Formula	Space group	Case	Theory	Remark	Result	measured
monoclinic SnSi3O8	C2, monoclinic	at 3 GPa	DFT (PBEsol)	-	longest Si bond length in the first coordination shell 1.639 Å; volume strain ε_V -16.34 %	-
trigonal Cd2SSe	P3m1, trigonal	-3.6% biaxial strain parallel to (0001), zero out-of-plane strain	PBE+D3(BJ)	-	strain energy 32.44 meV per atom; mean in-plane stress σ_∥ (positive = tensile) -5.074 GPa	-
monoclinic Ga6Al2NP7	Pm, monoclinic	ε_biax = +1.6% in the (100) plane	GFN1-xTB (tight binding)	-	atomic volume 21.4 A^3/atom	-
monoclinic MgBi2SnO6	Cm, monoclinic	-	DFT-LDA	-	directional harmonic mean hole mass ⟨1/m_h*⟩⁻¹ 1.614 m0	-
tetragonal Sn3PbSe2Te2	I4/mmm, tetragonal	ε_biax = +1.5% in the (001) plane	DFT-LDA	-	strain energy 5.449 meV per atom; mean in-plane stress σ_∥ (positive = tensile) 2.123 GPa	-
hexagonal GaVO2Se2	P-6m2, hexagonal	-	DFT-LDA	-	spin polarisation near the Fermi level -15.40 %; maximum site-projected spin moment 0.173 μ_B	-
cubic AlCu	Pm-3m, cubic	at 2 GPa	optB86b-vdW	-	atomic volume 13.0 A^3/atom	AlCu (C2/m) at ambient pressure: volume 14.03 Å³/atom (diffraction)
K2BrI	P4/mmm	-	DFT-LDA	-	elastic constant C33 52.08 GPa; elastic constant C44 7.79 GPa	-
Cr4S3OBr4	-	atomically thin sheet	r2SCAN meta-GGA	-	magnetic moment per atom 1.00 Bohr magnetons per atom	-
rhombohedral Ta4CrC5	R-3m, rhombohedral	-	WC	-	magnetic moment per atom 0.18 Bohr magnetons per atom	-
tetragonal Ge2ZrTiO6	I4mm, tetragonal	-	r2SCAN+rVV10	-	conduction-band effective mass 0.42 m0	-
tetragonal RbCo2As2	I4/mmm, tetragonal	-	r2SCAN meta-GGA	-	ρ 5.794 g/cm3; mean nearest-neighbour distance 2.530 Å; a 3.758 Å; c-axis lattice parameter 14.33 Å; average distance from the Rb site to its 20 nearest neighbors 3.770 Å	-
trigonal TiTa2V5C4	P3m1, trigonal	-	DFT (PBEsol)	-	E_form -0.51 eV atom⁻¹	-
monoclinic Cd2VAsO7	C2/m, monoclinic	-	DFT-LDA	-	minimum first-shell distance around Cd 2.203 Å; longest Cd bond length in the first coordination shell 2.317 Å	-
GaAsSe2Te	-	atomically thin sheet	DFT (PBEsol)	doubtful	ionization potential 5.48 eV	-
monoclinic Ca3FeBSi2	C2/m, monoclinic	-	DFT (PBE)	-	E_form -0.20 eV atom⁻¹	-
tetragonal Li2BiAsO6	P4/m, tetragonal	-	DFT (PBEsol)	-	E_form -1.23 eV atom⁻¹	-
K3V8O17	Cm	-	PBE+U	-	atomic volume 13.1 A^3/atom	-
orthorhombic IrMoO5	Amm2, orthorhombic	ε_biax = -0.8% in the (001) plane	r2SCAN meta-GGA	-	electronic density of states near the Fermi level (within about 0.2 eV) 0.235 states/eV per atom	-
corundum-type In2O3	R-3c, rhombohedral	ε_biax = -0.8% in the (0001) plane	DFT (PBEsol)	-	calculated energy band gap 1.15 eV	unstrained In2O3 (corundum (α), R-3c): optical gap 3.7 eV
cubic KBaZrNbO6	F-43m, cubic	+1.6% biaxial strain parallel to (001), zero out-of-plane strain	DFT (PBEsol)	-	conduction-band effective mass 0.49 m0	-
tetragonal Cs2AuBiI6	P4/mmm, tetragonal	with the lattice vectors of Cs2AuInI6	r2SCAN meta-GGA	-	mean nearest-neighbour distance 3.163 Å; average distance from the Bi site to its 6 nearest neighbors 2.981 Å	-
tetragonal Ga2AsBi	P-4m2, tetragonal	at 2 GPa	DFT (PBEsol)	-	atomic volume 21.4 A^3/atom	-
orthorhombic SrCo2CO	Fmmm, orthorhombic	-	DFT (PBE)	-	magnetic moment per atom 0.03 Bohr magnetons per atom	-
tetragonal CsO2	-	ε_biax = -3.6% in the (001) plane	r2SCAN meta-GGA	-	softest optical mode frequency at q = 0 (negative if unstable) 156.1 cm^-1	-
tetragonal Ga4AlP5	I-4, tetragonal	-	PET-OMat-S (machine-learned potential)	-	softest optical mode frequency at q = 0 (negative if unstable) 112.2 cm^-1	-
monoclinic ZrTi3O8	Pm, monoclinic	-2% strain applied along the [100] axis	PET-OMat-S (machine-learned potential)	-	strain energy 0.846 meV per atom; uniaxial stress (tension positive) -0.629 GPa	-
monoclinic ZrGeSi	C2/c, monoclinic	uniaxially strained by -3.6% along [001], zero transverse strain	PET-OMat-S (machine-learned potential)	-	strain energy 20.46 meV per atom; uniaxial stress (tension positive) -10.74 GPa	-
orthorhombic KBiHf2O6	Pmm2, orthorhombic	+3% strain applied along the [010] axis	RPBE	-	calculated energy band gap 2.79 eV	-
trigonal Sr2ZrSnS6	P-3m1, trigonal	-	MACE-MPA-0 (machine-learned potential)	-	softest optical mode frequency at q = 0 (negative if unstable) -111.1 cm^-1	-
monoclinic In2Sc3N5	C2/m, monoclinic	with the lattice vectors of Y2Sc3N5	WC	-	calculated energy band gap 1.55 eV	-
monoclinic AuCu3Sn4	C2/m, monoclinic	-2.25% biaxial strain parallel to (001), zero out-of-plane strain	DFT (PBEsol)	-	electronic density of states near the Fermi level (within about 0.2 eV) 0.300 states/eV per atom; strain energy 14.50 meV per atom	-